C10H22Cl6Ga2Se2 (P-1): calculated and measured properties

Volume. Calculations give 12.22 Å³/atom with r2SCAN+rVV10. Measurements give 12.73 Å³/atom (120 K, diffraction).